Computed values

DFT (r2SCAN) predicts that the Rh5Pb3(201) surface (Pbam) (remark: on (201), next to Rh) has a dissociation barrier of adsorbed H2O (r2SCAN) of 0.80 eV, an energy barrier for dissociating gaseous H2O on the surface (r²SCAN) of 0.31 eV, a dissociative chemisorption energy of H2O with fragments on neighbouring sites at the r²SCAN level of -0.17 eV and a r2SCAN transition-state energy for H2O dissociation of 0.31 eV.
DFT (r2SCAN) gives the Ca3Pt2Cu(001) surface (Pnma) a WF of 3.14 eV.
DFT (r2SCAN) gives CaFe2I8 (C2/m) a density of 3.98 g/cm^3, a ΔE vs. competing phases of 6 meV/atom and a crystal binding energy relative to isolated atoms of 2.70 eV atom⁻¹.
RPBE gives the Er2Pd5Au5(20-1) surface (C2/m) a surface energy of 0.86 J m⁻².
DFT (r2SCAN) gives interstitial O in Zr8N7 (C2/m) a binding energy (BE) of one additional O atom of 4.93 eV, a relaxation volume Ω_rel of an interstitial oxygen atom of -0.1 Å3 and a change in total cell magnetisation on addition of one oxygen atom of 0.00 μB.
DFT (r2SCAN) gives the BaFe2Al9(11-20) surface (P6/mmm) a surface energy of 1.33 J m⁻².
DFT (r2SCAN) predicts that La2Ru (Pnma) has a theoretical band gap Eg of 0.00 eV.
hybrid DFT (HSE06) predicts that Ba2La4CuPtO10 (Cmmm) (remark: the magnetic order is undecided) has a highest magnetic moment on any atom of 0.68 μB, a spontaneous magnetization of 0.04 T and a ferromagnetic stabilization energy relative to the lowest competing magnetic order of 0.0 meV per magnetic atom.
DFT (r2SCAN) predicts that the ThCr2Si2-type SrPd2Sb2(116) surface has a WF of 3.86 eV.
DFT (r2SCAN) gives the ErB2C2(112) surface (P4/mbm) a surface energy of 1.93 J m⁻².
r2SCAN+rVV10 predicts that FeGa11Se30 (P1) has a shear modulus of 15 GPa and a Young's modulus of 36 GPa.
the study of a defect (r2SCAN, against HSE06's band edges) gives Mn(i) in beta-silicon triboride an E_form (mid-gap Fermi level, growth conditions favoring the defect) of 1.59 eV and an interstitial formation energy at mid-gap (elemental reference) of 0.64 eV.
hybrid DFT (HSE06) predicts that Gd3Cu2ZnSb4 (I-42d) has a theoretical band gap Eg of 0.00 eV.
DD-r2SCANH with spin-orbit coupling predicts that wolframite-type magnesium tungsten oxide has a theoretical band gap Eg of 5.86 eV. As measured, it has an optical gap of 4.17 eV (at an unstated temperature, by ultraviolet–visible spectroscopy, on a sample made by solid-state reaction).
DFT-PBEsol gives the dititanium nitride(021) surface (Cmcm) a WF of 3.23 eV.
r2SCAN+rVV10 gives v(Sb)^{0} in ordered BiSbTe1.5Se1.5 (R3m) (Sb-rich regime) a formation enthalpy of 1.37 eV.